Computed values

Within B3LYP, rhombohedral KIO<sub>3</sub> (R3m, rhombohedral) is found to have a calculated direct band gap of 4.40 eV. As measured, KIO3 (P1) has an optical gap of 4.02 eV (single crystal, 298 K, optical absorption edge).
Within r2SCAN+rVV10, corrected for spin-orbit coupling, monoclinic Re<sub>4</sub>Si<sub>7</sub> (Cm, monoclinic) is found to have an E<sub>form</sub> of -0.4 eV atom⁻¹.
spinel ZnCr2S4 (Fd-3m) was studied in r2SCAN+D4, where its volume equals 18 A^3/atom. In experiments on ZnCr2S4 (Fd-3m), the volume is 17.72 Å³/atom (diffraction).
Within SCAN, cubic Na<sub>2</sub>MoO<sub>4</sub> (Fd-3m, cubic) is found to have a lattice parameter a of 9.012 Å. As measured, Na2MoO4 (Fd-3m) has a = 9.109 Å (298 K, diffraction).
Within revTPSS, CoSn-type RhPb is found to have a lattice parameter a of 5.660 Å and a cell parameter along the c axis of 4.460 Å. Experimentally, it has a = 5.678, c = 4.428 Å (CoSn type, X-ray diffraction).
Within revTPSS, hexagonal Zr<sub>5</sub>Ge<sub>3</sub> (P6<sub>3</sub>/mcm, hexagonal) is found to have a volume of 19 A^3/atom.
Within revPBE+D3, tetragonal CuFeSe<sub>2</sub> (P-42m, tetragonal) (remark: D3 may have made this false) is found to have a calculated direct band gap of 0.44 eV.
hexagonal EuIn<sub>2</sub>As<sub>2</sub> (P6<sub>3</sub>/mmc, hexagonal) was studied in HSEsol, where its volume equals 27 A^3/atom. Experiment gives EuIn2As2 (P63/mmc) a volume of 27.42 Å³/atom (90 K, diffraction).
Within RPBE, columbite CaNb<sub>2</sub>O<sub>6</sub> is found to have a lattice parameter a of 15.211 Å, a length of lattice vector b of 6.059 Å and a cell parameter along the c axis of 5.279 Å. Experimentally, it has a = 14.94, b = 5.73, c = 5.22 Å (single crystal, single-crystal X-ray photographs, on the paper's own axes).
alpha-LiZnPO<sub>4</sub> was studied in revPBE+D3, where its volume equals 12 A^3/atom. Experiment gives it a volume of 12.02 Å³/atom (diffraction).
3C-SiC (F-43m) was studied in r2SCANh, where its optical dielectric constant equals 6.28. As measured, SiC (F-43m) has an electronic permittivity of 6.52 (3C, index squared extrapolated to zero photon energy, refractive index extrapolation).
Heusler Mn<sub>2</sub>VGa (Fm-3m, cubic) was studied in rVV10, where its Mn spin magnetic moment m<sub>s</sub> equals 1.33 Bohr magnetons and its V spin magnetic moment m<sub>s</sub> equals 0.68 Bohr magnetons. Experiment gives it an ordered moment of -1.28 μB (for Mn, 295 K, neutron diffraction at room temperature) and an ordered moment of 0.71 μB (for V, 295 K, neutron diffraction at room temperature).